1. AgAu3C4N4S4 (space group P1): DFT-PBEsol volume 19 Å³ per atom
2. Fe2Ir (space group C2/m): MACE-MPA-0 (machine-learned potential) volume 13 Å³ per atom
3. BaIn2P2 (space group C2/m): PET-MAD-S 1.6 (machine-learned potential) volume 28 Å³ per atom [lab value: BaIn2P2 (P21/m): volume = 26.92 Å³/atom (90 K, diffraction)]
4. YPo (space group Fm-3m): PET-MAD-S 1.6 (machine-learned potential) volume 32 Å³ per atom [lab value: volume = 30.53 Å³/atom (diffraction)]
5. ordered AcLa2O4I0.5Br0.5 (space group I4/mmm): SevenNet-l3i5 (machine-learned potential) volume 22 Å³ per atom
6. La6CN2 (space group P-1): DFT-PBEsol volume 26 Å³ per atom
7. ordered Sc2In0.5Al0.25Ga0.25 (space group Imm2): DFT-r2SCAN volume 22 Å³ per atom
8. Ba2Pd6GaAs (space group R-3m): PET-MAD-S 1.6 (machine-learned potential) volume 22 Å³ per atom
9. Mg4PdZn2 (space group R-3m): DFT-r2SCAN volume 18 Å³ per atom
10. cobalt antimonate (space group P-31m): MACE-MPA-0 (machine-learned potential) (remark: not the ground state) volume 12 Å³ per atom [lab value: CoSb2O6 (P42/mnm): volume = 11.14 Å³/atom (diffraction)]
11. ordered Hg0.5Zn0.5S0.75Te0.25 (space group P3m1): Stillinger-Weber (force field) volume 24 Å³ per atom
12. hafnium monosulfide (space group I41md): PET-OMat-S (machine-learned potential) volume 17 Å³ per atom